First-principles data

Q: What does PBEsol give for BeZn4SeTe4 [R3m]?
A: The CBM effective mass is 0.13 m_e.

Q: What does r2SCAN+D3(BJ)-ATM+SOC give for PdIn3Zn4 [P4/mmm]?
A: The density of states within about 0.2 eV of the Fermi energy is 0.292 states/eV per atom.

Q: What does PET-OMat-S (machine-learned potential) give for Ga4Al2P5Sb [P3m1] (remark: without LO-TO splitting)?
A: The ω_max(Γ) is 428 1/cm.

Q: What does PBEsol give for Cu2GaZn3 [P-4m2]?
A: The bulk elastic modulus is 94 GPa.

Task: estimate the rMS-RPBEl result for Ca3PIBr2 [P4/mmm].
Answer: atomic volume 32.3 Å³/atom

Q: What does r2SCAN give for CoCrN2 [P6_3mc]?
A: The density of states within about 0.2 eV of the Fermi energy is 0.573 states/eV per atom.

Q: What does r2SCAN+rVV10 give for Ti3Ru [Cmcm]?
A: The calculated band gap is 0.00 eV.

Q: What does LDA give for ordered AlAs0.25P0.75 [P3m1] (remark: without LO-TO splitting)?
A: The ω_max(Γ) is 460 1/cm.

Task: estimate the MACE-MPA-0 (machine-learned potential) result for VRu2 [Immm] (biaxially strained by +0.8% in the (100) plane).
Answer: strain energy E_s 2.579 meV/atom and mean in-plane stress σ_∥ (positive = tensile) 3.677 GPa

Task: estimate the PET-OMat-S (machine-learned potential) result for Hf2MoAl3 [R-3m].
Answer: modulus of rigidity (Hill average) 73.47 GPa, E_Hill 185.4 GPa, stiffness matrix element C11 215.3 GPa, stiffness matrix element C12 91.62 GPa, stiffness matrix element C13 78.37 GPa and stiffness matrix element C33 239.1 GPa

Q: What does PBEsol give for Ca6PtAg [Amm2] (uniaxial [010] strain of +2.25%)?
A: The atomic volume is 31.1 Å³/atom.

Task: estimate the PBEsol+DMFT result for TiTaGaC [P-3m1] (biaxially strained by +3% in the (0001) plane).
Answer: calculated band gap 0.00 eV

Task: estimate the PET-OMat-S (machine-learned potential) result for Nb5Pd [Cmmm] (+1% biaxial strain in the (010) plane).
Answer: atomic volume 17.9 Å³/atom

Task: estimate the SevenNet-0 (machine-learned potential) result for RbClF [I4/mmm].
Answer: stiffness matrix element C44 2.57 GPa, VRH Poisson's ratio 0.345, aggregate compressional wave velocity V_P 3.006 km s⁻¹, polycrystalline transverse sound velocity 1.463 km s⁻¹ and θ_D from elastic constants 164.4 K

Task: estimate the PBEsol result for Zr3TaN4 [Pmm2].
Answer: resistivity ρ at 300 K 17.3 μΩ cm

Task: estimate the LDA result for ordered In0.5Ga0.5As0.25P0.5Sb0.25 [P2] (biaxially strained by -1% in the (100) plane).
Answer: atomic volume 24.6 Å³/atom

Task: estimate the PBEsol result for chalcopyrite silver aluminum sulfide (0.5 GPa) (remark: without LO-TO splitting).
Answer: ω_max(Γ) 439 1/cm

Task: estimate the r2SCAN result for zirconium silicate [I4_1/amd] (biaxially strained by +2% in the (110) plane).
Answer: calculated band gap 5.10 eV
When unstrained ZrSiO4 (body-centred tetragonal, I41/amd) is measured, the band gap is 6.5 eV (approximate experimental value).

Q: What does MACE-MPA-0 (machine-learned potential) give for B2 AuMg (+2.25% equibiaxial strain in (001), other strain components zero)?
A: The strain energy E_s is 8.312 meV/atom and the mean in-plane stress σ_∥ (positive = tensile) is 3.099 GPa.

Task: estimate the PBEsol result for Cu2AlBS4 [I-4].
Answer: calculated lowest direct band-gap energy E_dir 1.802 eV

Task: estimate the r2SCAN result for ordered Sn0.5Ge0.5 [P-3m1] (remark: without LO-TO splitting).
Answer: ω_max(Γ) 237 1/cm

Q: What does EAM (force field) give for PtAu [P4/nmm] (4 + 4 superlattice)?
A: The atomic volume is 16.1 Å³/atom.

Task: estimate the PET-MAD-S 1.6 (machine-learned potential) result for LuSeF [P-6m2].
Answer: formation energy -3.06 eV per atom

Task: estimate the PET-OMat-S (machine-learned potential) result for ordered TaW0.5Mo0.5As2 [Amm2].
Answer: bulk elastic modulus 178 GPa

Task: estimate the PBEsol result for Ti2AlC [R-3m] (biaxially strained by -0.5% in the (11-20) plane).
Answer: atomic volume 13.6 Å³/atom

Q: What does HSE06 give for KAgN2S6 [R3m]?
A: The density of states within about 0.4 eV of the Fermi energy is 0.197 states/eV per atom.

Task: estimate the vdW-DF result for Cd5Ag [P-6m2] (fixed Au5Ag cell) (remark: doubtful).
Answer: density of states within about 0.2 eV of the Fermi energy 0.253 states/eV per atom

Q: What does r2SCAN+rVV10 give for ordered Cs0.5K0.5Li2As0.5P0.5 [Pmm2]?
A: The CBM effective mass is 0.30 m_e.

Q: What does PET-OMat-S (machine-learned potential) give for CuAu [P6/mmm]?
A: The formation energy is 0.08 eV per atom.
As measured, CuAu (P4/mmm) has a formation enthalpy of -18 kJ/mol.

Task: estimate the TPSS result for Sr2Ir2AlSi [P4mm].
Answer: density of states within about 0.4 eV of the Fermi energy 0.487 states/eV per atom

Task: estimate the optB86b-vdW result for Pb2CaMoO6 [C2/m].
Answer: CBM effective mass 0.79 m_e

Q: What does WC give for CuGeTe [Pmn21]?
A: The atomic volume is 20.6 Å³/atom.